DFT results

1. ZrSnSe4 (P-3m1), V_Sn[0], 24-atom supercell, referenced to the pure elements: DFT (PBE) (remark: doubtful: it includes the strain energy of another functional's geometry) defect formation energy 2.58 eV
2. Ge2Sb2Te5(110) slab (P-1), t_film = 10.1 Å: HSE06 hybrid DFT (remark: doubtful: the step to a band edge, which was taken from another method's bands, may not hold here) computed band gap E_g 0.47 eV; vs measured: bulk Ge2Sb2Te5 (alloy, P-3m1): optical gap = 0.5 eV (optical absorption edge)
3. beta-Cu2HgI4(101) slab, t_film = 11.1 Å: DFT-LDA computed band gap E_g 0.93 eV; vs measured: Cu2HgI4 (I-42m): band gap = 1.96 eV (film, optical measurement)
4. ZrCuSiP (P4/nmm), (100) surface, 5.3 Å film: PET-OMat-S (machine-learned potential) surface energy per unit area 1.77 J/m^2
5. PbZnO2 (P4mm): DFT-LDA (remark: doubtful: it relaxed to a cell whose proportions differ from the given one's by over 8%) average volume per atom 14.5 Å³ per atom
6. BN(110) slab (F-43m), t_film = 5.1 Å: HSE03 electron affinity (EA) 3.53 eV; vs measured: BN (cubic, F-43m): electron affinity = -0.3 eV
7. ordered Hf0.75Zr0.25O2 (I-42m), Hf_Zr[0], supercell size: 48 atoms: r2SCAN meta-GGA mean outward displacement of first-shell atoms from the defect site -0.012 Å, maximum change in position of a host atom 0.012 Å
8. HfSn3S4Se4, sheet: DFT-LDA electron affinity (EA) 6.16 eV
9. HfSiC2 (P63mc): PET-OMat-S (machine-learned potential) isotropic shear modulus μ (Hill approximation) 45.70 GPa, isotropic Young's modulus in the Voigt–Reuss–Hill (VRH) scheme 125.0 GPa, C11 255.2 GPa, C12 89.44 GPa, C13 119.7 GPa, C33 244.2 GPa
10. AgInI4 (P2/m): PBE+D3(BJ) computed smallest valence-to-conduction band gap at the same k-point 0.862 eV
11. Ga4TeSe2S (P3m1), P_Se (site 1 of 2), 1 in every 8 substituted: r²SCAN+D3(BJ) substitution energy 1.49 eV
12. ZnPS3 (C2/m), sheet, layer number N = 1: BLYP+D3 electron affinity (EA) 3.38 eV